With PBEsol, we obtain for a (110)-oriented surface of cubic double perovskite BYNO (8.9 Å film) an ionisation energy of 5.4 eV.
With HSE06@PBE, we obtain for a sheet of 3R-MoS2 (R3m) (2 layers) (remark: doubtful) an ionisation energy of 5.6 eV. In experiments on MoS2 (2H monolayer, P63/mmc), the ionisation energy is 6.02 eV (monolayer, UPS).